{"compound": "Ga4TeSe3", "space_group": "Cm", "system": "+1.6% uniaxial strain along [010]", "method": "r2SCAN+D3(BJ)", "lattice constant a [Å]": 13.22, "length of lattice vector b [Å]": 7.790, "c lattice constant [Å]": 9.199, "ρ_calc [g/cm3]": 5.068, "mean nearest-neighbour (NN) spacing [Å]": 2.468, "shortest Te nearest-neighbour distance [Å]": 2.624}
{"compound": "KH2PO3S", "space_group": "No. 8", "method": "PBEsol", "remark": "without LO-TO splitting", "ω_max(Γ) [cm^-1]": 2271}
{"compound": "C6H14P4O4Te2", "space_group": "No. 2", "method": "r2SCAN+D3(BJ)", "orientationally averaged effective hole mass (harmonic average) [mₑ]": 2.017}
{"compound": "BiAlO3", "space_group": "No. 160", "method": "HSE06+BSE", "median photon energy of the optical transitions [eV]": 6.666}
{"compound": "YScAl4N6", "space_group": "No. 6", "system": "+2.4% uniaxial strain along [001], other dimensions held", "method": "HSEsol", "calculated energy band gap [eV]": 2.4}
{"compound": "GeSi2", "space_group": "No. 63", "method": "r2SCAN", "ΔH_f [eV atom⁻¹]": 0.6}
{"compound": "Li2HgGeS2Se2", "space_group": "No. 42", "system": "+2% biaxial strain in the (001) plane", "method": "DSH", "calculated energy band gap [eV]": 2.5}
{"compound": "Lu4CTe3", "space_group": "No. 65", "method": "SevenNet-0 (machine-learned potential)", "G_Hill [GPa]": 38.25, "Young's modulus (Voigt–Reuss–Hill average) [GPa]": 97.52, "polycrystalline Poisson's ratio ν (Hill average)": 0.275, "longitudinal wave velocity of the polycrystalline aggregate [km s⁻¹]": 3.634, "polycrystalline transverse sound velocity [km s⁻¹]": 2.025, "Debye temperature from elastic wave velocities [K]": 231.6}
{"compound": "Mg2ZnO3", "space_group": "No. 139", "system": "-0.5% biaxial strain in the (100) plane", "method": "mBJ", "average electron effective mass [mₑ]": 0.39}
{"compound": "L11 PtCu", "space_group": "R-3m", "system": "-1% uniaxial strain along [11-20]", "method": "rMGGAC", "calculated energy band gap [eV]": 0.0}
{"compound": "Pb5Si4C3", "space_group": "No. 6", "system": "at 0.5 GPa", "method": "PET-OMat-S (machine-learned potential)", "mean atomic volume [A^3/atom]": 24}
{"compound": "NiRhAl4", "space_group": "No. 156", "method": "MS-B86bl", "ΔH_f [eV atom⁻¹]": -0.4}
{"compound": "AuSn", "space_group": "No. 65", "method": "PET-MAD-S 1.6 (machine-learned potential)", "ΔE (vs. P4/mmm phase) [meV/atom]": 0.00}
{"compound": "ZnCu7", "space_group": "No. 225", "method": "rVV10", "N(E) within ~0.2 eV of E_F [states/eV per atom]": 0.319}
{"compound": "Ta2MnSe4", "space_group": "No. 12", "system": "spins parallel", "method": "PBEsol", "N(E) within ~0.4 eV of E_F [states/eV per atom]": 0.465, "degree of spin polarisation around E_F [%]": 3.84, "maximum atom-resolved spin moment [μB]": 3.906}
{"compound": "PtSCl2", "space_group": "No. 2", "system": "+1.2% biaxial strain in the (100) plane", "method": "rev-vdW-DF2", "calculated direct gap E_g,dir [eV]": 1.710}
{"compound": "ordered Pt3Al0.5In0.5", "space_group": "No. 123", "system": "P4/mmm order with 67% unlike pairs", "method": "AM05", "remark": "doubtful: it includes the strain energy of another functional's geometry", "energy relative to the ordered Fm-3m structure [meV/atom]": -12.42}
{"compound": "C4H4N2O3", "space_group": "No. 2", "system": "at 1.5 GPa", "method": "HSE06+D3", "calculated energy band gap [eV]": 3.7}
{"compound": "GeGaBiSe", "space_group": "No. 156", "method": "r2SCAN+D3(BJ)", "elastic stiffness coefficient c33 [GPa]": 30.40, "elastic stiffness coefficient c44 [GPa]": 12.73, "polycrystalline Poisson's ratio ν (Hill average)": 0.261}
{"compound": "La2Mg5Zn3", "space_group": "C2", "method": "PBEsol", "calculated energy band gap [eV]": 0.0}
{"compound": "tetragonal mercury oxide", "experiment": "HgO (Imm2): volume 16.13 Å³/atom (diffraction)", "method": "LDA", "mean atomic volume [A^3/atom]": 14}
{"compound": "Fe (elemental iron)", "space_group": "No. 225", "system": "+1.5% uniaxial strain along [111]", "method": "PBEsol", "N(E) within ~0.2 eV of E_F [states/eV per atom]": 1.656, "avg. Fermi velocity v_F [10⁵ m/s]": 3.724, "degree of spin polarisation around E_F [%]": -8.59, "σ (uniaxial, tension positive) [GPa]": 8.650}
{"compound": "NiTa3Nb2Ru6", "space_group": "No. 99", "method": "PBEsol", "calculated energy band gap [eV]": 0.0}
{"compound": "Hf3Zr3CoBi2", "space_group": "P-62m", "method": "PBEsol+DMFT", "calculated energy band gap [eV]": 0.0}